Calculated properties

1. Y2Ag3 (I4/mmm): r²SCAN, from the Fermi surface ⟨ħω_p⟩ 4.26 eV
2. FeIr (Pm-3m): r²SCAN+DMFT at 600 K with a fixed double counting sensitivity of the electrical resistivity to a factor-of-ten decrease in the assumed scattering rate 19 %, paramagnetic-state power factor at 600 K from dynamical mean-field theory 0.0 μW/(cm K²), paramagnetic-state electron thermal conductivity at 600 K from dynamical mean-field theory 24.9 W/(m·K)
3. Gd3InN (Pm-3m), (110) surface: r2SCAN meta-GGA surface energy 1.24 J m-2
4. half-Heusler TaRuSb: Boltzmann equation in r²SCAN κL,max/κL,min at 300 K (r2SCAN, BTE) 1.00, lattice thermal conductivity along the least conductive direction at 300 K (BTE, r2SCAN) 22.43 W/(m·K), mean phonon Γ/ω (r2SCAN, 300 K) 0.5 %, isotropic average of the lattice thermal conductivity tensor at 300 K (Boltzmann transport, r2SCAN meta-GGA) 22.43 W/(m·K)
5. ScZr4N5 (I4/m): r2SCAN meta-GGA relative width of the superconducting gap distribution on the Fermi surface in r2SCAN, with any spin-orbit coupling correction 50 %, clean-limit λL (r2SCAN, SOC-corrected where applicable) 35 nm, coherence length ξ of the defect-free superconductor from r2SCAN, with any correction for spin-orbit interaction 98 nm, product λ⟨ω²⟩ of EPC constant and mean square phonon frequency in r2SCAN, with any SOC correction 1137 meV², logarithmic average phonon frequency ω_log in r2SCAN, including any spin-orbit correction 33.6 meV
6. Cs3Au4 (Immm): r2SCAN meta-GGA elastic shear modulus 7 GPa, Young's modulus 20 GPa
7. Nb4NiSi(101) slab (P4/mcc), without spin polarization: r2SCAN meta-GGA surface energy 2.58 J m-2
8. NaTc3As2 (P6/mmm): r2SCAN meta-GGA vF (rms) 3.21 10⁵ m/s, ωp,a 2.62 eV, plasma energy along the b direction 2.62 eV, plasma frequency for light polarized along c 3.85 eV
9. Cd5Te4S (R3m), (11-23) surface: r²SCAN+rVV10 surface energy 0.43 J m-2
10. silver metasilicate (P212121): G₀W₀@r²SCAN calculated Eg,dir − Eg (G0W0, no excitonic effects) 0.00 eV
11. Rh2TaGa(110) slab (Fm-3m): GGA-PBEsol workfunction 4.68 eV
12. MnP-type PdGe (Pnma): r2SCAN meta-GGA electrical resistivity due to phonon scattering at 300 K in the direction of highest conductivity, calculated with r²SCAN 13.63 μΩ·cm, ρ_max/ρ_min over crystal directions in r2SCAN 1.27, electrical resistivity due to phonon scattering at 77 K, calculated with Ziman's formula and the r2SCAN functional 2.78 μΩ·cm, phonon-limited (1/ρ)(dρ/dT) at T = 300 K from r2SCAN 0.351 % per K, electron transport lifetime τtr at 300 K (Drude model, r2SCAN) 12.2 fs, plasma energy ħω_p (r2SCAN) 5.16 eV
13. Ba2Ni3N2 (Aea2): GGA-PBEsol E_form -0.48 eV/atom
14. orthorhombic BeSiN2 (Pna21): r²SCAN+rVV10 cell volume per atom 8.3 Å^3/atom; vs experiment: volume 8.36 Å³/atom (diffraction)
15. Sc4NiAu3 (P4/mmm): r2SCAN meta-GGA elastic shear modulus 40 GPa, Young's modulus 109 GPa
16. LaMn2Ni3(21-30) slab (P6/mmm): r2SCAN meta-GGA surface energy 1.61 J m-2
17. sodium metasilicate (Cmc21): r²SCAN+rVV10 cell volume per atom 12.6 Å^3/atom; vs experiment: volume 12.58 Å³/atom (diffraction)
18. CuGaCl4 (P-42c): r²SCAN+rVV10 maximum acousto-optic figure of merit M2 for longitudinal waves 38.54 10⁻¹⁵ s³/kg, maximum n⁷p²/(ρv) for Brillouin scattering 526 10⁻⁹ m² s/kg, pressure coefficient of the mean refractive index 37.33 10⁻³ per GPa, largest stress-optical coefficient 37.16 per TPa
19. Na3Sr3Cd (Imm2): r²SCAN, from the Fermi surface ⟨ħω_p⟩ 3.57 eV
20. CuAlSeS (Cc): HSE06 hybrid DFT total magnetic moment per atom 0.00 μB/atom
21. germanium(IV) sulfate (C2/c): r²SCAN+rVV10 cell volume per atom 12.8 Å^3/atom
22. BiScTe3 (R3m): r2SCAN meta-GGA calculated VBM–CBM gap 1.26 eV
23. YMg3Ga2 (Immm): phonons alone in r²SCAN, at 300 K r2SCAN electron mean free path at 300 K, including any spin-orbit correction 5.6 nm, phonon-limited electrical resistivity at 300 K 79.41 μΩ·cm
24. bixbyite scandium oxide: r²SCAN+rVV10 E_form -3.91 eV/atom; vs experiment: formation enthalpy -1909 kJ/mol (cubic)